Simulation summary

Crystal; Symmetry; System; Method; Remark; Result; experiment
ZrIrSn; P-62c, No. 190; -; r²SCAN+D4; -; "lattice parameter a 7.328 Å; c-axis lattice parameter 7.380 Å"; a = 7.321, c = 7.322 Å (single crystal, single-crystal X-ray diffraction)
zinc-blende InP; F-43m, No. 216; -; PET-OMAD, harmonic, on a structure that the potential relaxed and DFT didn't; without LO-TO splitting; highest phonon wavenumber at q = 0 (without LO–TO splitting) 295 cm-1; highest zone-centre phonon 304 cm⁻¹ (at room temperature, by Raman scattering, on a single crystal)
SmAlO3; Pnma; -; r²SCAN; -; high-frequency dielectric constant ε_∞ 4.09; -
cyanospinel K₂Zn(CN)₄; -; -; HSE06+D3; -; "rigidity modulus μ of the isotropic aggregate 3.95 GPa; isotropic Young's modulus 11.1 GPa; ν_iso 0.403; elastic stiffness constant C11 26.8 GPa; elastic stiffness constant C12 15.2 GPa; elastic stiffness constant C13 15.2 GPa"; -
MgCu2-type YFe₂; -; -; GGA-PBEsol; -; "spin moment per Y atom 0.26 μ_B; spin moment per Fe atom 1.71 μ_B"; ordered moment 1.77 μB (cubic, for Fe, from net magnetization and neutron Y moment)
NiPS₃; C2/m, No. 12; after r2SCAN+rVV10 structural relaxation; HISS; -; calculated minimum direct band gap 3.69 eV; band gap 1.6 eV
rock-salt CoO; Fm-3m; -; PET-OMATPES (a learned potential that was trained on r²SCAN), at its own relaxed structure and not DFT's; -; formation energy from the elements -1.02 eV per atom; formation enthalpy -237.7 kJ/mol (298 K, Kubaschewski thermochemical tables)
CeTe₃; Cmcm, No. 63; -; PBE+D3; -; spin moment per Ce atom 0.71 μ_B; -